DFT results

According to MS-PBEl, B19 TiAu (Pmma) ((001) biaxial strain, ε = +1.5%) has a calculated energy band gap of 0.00 eV.
At the r²SCAN level, half-Heusler TaIrGe shows a calculated energy band gap of 1.19 eV. Measurements on it find a band gap of 1.64 eV (cubic half-Heusler (LiAlSi-type), ceramic, 300 K, UV-vis diffuse reflectance).
According to HSE06, Al3BN2As2 (P3m1) (lattice fixed to that of Al3BN2P2) has a calculated energy band gap of 0.00 eV.
According to SG4, La3Sb2Te (P-3m1) has a calculated energy band gap of 0.00 eV.
According to DD-r2SCANH, NaTlI2 (R3m) has a calculated energy band gap of 4.10 eV.
According to DSH, Ga2AlP2As (P3m1) ((0001) biaxial strain, ε = +1.2%) has a calculated energy band gap of 2.20 eV.
At the r²SCAN level, CuAg4Sn (C2/m) shows a calculated energy band gap of 0.00 eV.
At the PBE0 level, Bi2Te2S (C2/m) shows a calculated energy band gap of 1.30 eV. As measured, Bi2Te2S (R-3m) has a band gap of 0.22 eV (polycrystal, from the Seebeck coefficient against temperature).
According to HSE06, Zr2TiAu (P4/mmm) (-0.8% biaxial strain in the (100) plane) has a calculated energy band gap of 0.00 eV.
At the rev-vdW-DF2 level, NbCu2 (I4/mmm) shows a calculated energy band gap of 0.00 eV.
According to HSEsol, Ta4CuAg3Al4 (P2/m) has a calculated energy band gap of 0.00 eV.
At the HSEsol level, half-Heusler NbRuSb (F-43m) (-3.6% biaxial strain in the (001) plane, other dimensions held) shows a calculated energy band gap of 0.83 eV.
At the revTPSS level, CaZnAl4 (F-43m) shows a calculated energy band gap of 0.00 eV.
At the MS1 level, GeSi2 (P3m1) (+1.2% [0001] uniaxial strain) shows a calculated energy band gap of 1.04 eV.
At the RS-DDH level, 2H-cuprous aluminate shows a calculated energy band gap of 3.64 eV.
At the AM05 level, magnesium aluminum oxide spinel (-0.8% [110] uniaxial strain) shows a calculated energy band gap of 5.36 eV.